Computed values

thallium vanadium niobium oxide (Tl₆VNbO₈) (Amm2, No. 38), biaxial ε∥ = -0.8%, (001) plane | PET-OMAD-S (machine-learned potential) | strain energy per atom: 0.395 meV per atom | avg. in-plane stress (+ = tension): -0.400 GPa
tin titanium telluride (SnTiTe₄) (P3̄m1, No. 164) | rev-vdW-DF2 | lattice parameter a: 3.969 Å | c-axis lattice parameter: 12.97 Å | density: 6.355 g cm⁻³ | average nearest-neighbor distance ⟨dNN⟩: 2.877 Å | shortest center-to-vertex distance in the Te coordination polyhedron: 2.808 Å | d_max from Te to its first coordination shell: 2.946 Å
scandium gallium aluminum oxide (ScGa₂AlO₆) (R3, No. 146) | MACE-MPA-0 (machine-learned potential) | bulk modulus K: 185 GPa
Hf₄Se₅Te₃ (Cm, No. 8), Cm site ordering, fraction of unlike pairs = 54% | r²SCAN (remark: doubtful: it includes the strain energy of another functional's geometry) | energy relative to the Cm ordering with 33% unlike pairs: -3.312 meV per atom
indium chromium oxide (InCrO₃) (Pnma, No. 62) | HSE (remark: not the ground state) | largest atomic spin magnetic moment: 2.443 μ_B [measured: ordered moment 2.5 μB (for Cr, at 1.5 K, by neutron diffraction, on a polycrystal)]
tantalum phosphide (TaP) (I4₁md, No. 109), -0.8% strain applied along the [100] axis | GGA-PBEsol | cell volume per atom: 15.4 Å^3/atom
Pt2Mo-type VNi2 (Immm) | WC | electronic density of states near the Fermi level (within about 0.2 eV): 0.848 states/eV per atom | average band velocity magnitude at EF: 3.514 10⁵ m/s
silver scandium selenide (AgScSe₂) (R3̄m, No. 166) | GGA-PBE | total energy with respect to the P4/mmm structure: -102.5 meV per atom
tungsten molybdenum telluride (W₃MoTe₈) (Pm, No. 6), -2% strain applied along the [100] axis | PBE+D3(BJ) | lattice parameter a: 6.154 Å | length of lattice vector b: 3.499 Å | c-axis lattice parameter: 13.67 Å | density: 9.414 g cm⁻³ | average nearest-neighbor distance ⟨dNN⟩: 2.740 Å | shortest center-to-vertex distance in the Te coordination polyhedron: 2.713 Å
Mo (Im-3m) | rSCAN | bulk modulus K: 273 GPa [measured: bulk modulus 271 GPa]
intermetallic Ru₃Ir (P3̄m1, No. 164), biaxial ε∥ = -2%, (112̄0) plane | r²SCAN | cell volume per atom: 13.4 Å^3/atom
hafnium zirconium tungsten iodide (HfZr₂WI₁₂) (R3̄m, No. 166) | LDA | density: 5.037 g cm⁻³ | average nearest-neighbor distance ⟨dNN⟩: 2.737 Å | lattice parameter a: 7.845 Å | c-axis lattice parameter: 38.37 Å | mean I-site bond distance (CN = 2): 2.775 Å
Sr2ZrTiO6 (P4/mmm) | GGA-PBE (remark: doubtful) | hole effective mass (harmonic mean over directions): 1.325 m_e
yavapaiite-type BaGeP₂O₈ (C2/m, No. 12), uniaxial strain ∥ [100]: -3%, transverse dimensions constant | GGA-PBEsol | average nearest-neighbor distance ⟨dNN⟩: 1.660 Å | shortest center-to-vertex distance in the P coordination polyhedron: 1.520 Å | d_max from P to its first coordination shell: 1.562 Å
intermetallic Ti₂Ag (I4/mmm, No. 139), same cell size and shape as Zr₂Ag | GGA-PBE | average band velocity magnitude at EF: 3.029 10⁵ m/s
BiVO4 (P-4m2), on the lattice of BiTaO4 | GGA-PBE | electronic density of states near the Fermi level (within about 0.2 eV): 0.496 states/eV per atom | spin polarisation of the electronic states near the Fermi level: 47.38 % | largest atomic spin magnetic moment: 0.468 μ_B